First-principles data

crystal & symmetry & case & experiment & method & remark & result \\
\hline
Y8Si11 & Imm2, no. 44 & - & - & r2SCAN & - & magnetic moment per atom 0.00 μ_B/atom \\
Sn2Te2Se & Pnma, no. 62 & - & - & r2SCAN+rVV10 & - & ρ_calc 6.25 g cm⁻³; energy relative to the most stable decomposition products 35 meV/atom; E_coh 3.20 eV per atom \\
Mg2SnSiAs4 & I-4 & - & - & HSE06 & - & calculated VBM–CBM gap 1.90 eV \\
Sr2Ta2O7 (strontium pyrotantalate) & Cmcm, no. 63 & - & band gap 4.6 eV & HSE06 & - & calculated min. direct gap 4.43 eV; calculated band-gap energy (incl. SOC) 4.40 eV \\
calcite-type VBO3 & R-3c & (10-14) surface & - & r2SCAN+U+rVV10 & - & surface energy σ 1.26 J/m2 \\
CeScSi-type GdTiGe & - & - & saturation moment per atom 2.333 μB (polycrystal, 10 K, saturation magnetisation) & r2SCAN & - & magnetic moment per atom 3.01 μ_B/atom \\
Cu2GaAlO4 & P2/m & - & - & r2SCAN+rVV10 & - & volume per atom 10.3 Å3/atom \\
Ga8As7P(110) & F-43m, no. 216 & - & - & the study of adsorption in HSE06+D4 (starting from r2SCAN's structures) & on one of two sides that nearly tie & HSE06-D4 adsorption energy of CO -0.46 eV \\